{"compound": "spinel nickel germanate", "method": "PBEsol+DMFT", "largest lasting moment of a d shell in the paramagnet [μB]": 1.871, "largest instantaneous moment of a d shell [μB]": 1.906}
{"compound": "AlInGa₄P₄Sb₂", "space_group": "C2", "method": "vdW-DF3-opt1", "energy of formation [eV/atom]": -0.25}
{"compound": "Cu₂ZnI₄", "space_group": "I-42m", "system": "+2% uniaxial strain along [100]", "method": "DD-RSH-CAM", "calculated smallest direct gap [eV]": 4.173, "expt.": "Cu2ZnI4 (I-42m): band gap = 3.1 eV (film, optical absorption)"}
{"compound": "W₂MoGeC₄", "space_group": "P3m1", "method": "AM05", "density of states within about 0.2 eV of the Fermi level [states/eV per atom]": 0.523}
{"compound": "LaCo₂In₂B", "space_group": "P4/mmm", "method": "vdW-DF-cx", "calculated band gap [eV]": 0.00}
{"compound": "Al₃NP₂", "space_group": "P-4m2", "system": "+3% uniaxial strain along [001]", "method": "hybrid DFT (HSE06)", "calculated band gap [eV]": 0.95}
{"compound": "Ga₂BNP₂", "space_group": "Cm", "method": "DFT (PBEsol)", "remark": "doubtful: the gap is so narrow that the bands may be inverted", "mean electron mass [m_e]": 0.34}
{"compound": "Ti₃Pt₂NiGa₃", "space_group": "P-62m", "method": "DFT (PBEsol)", "volume [Å³/atom]": 14.5}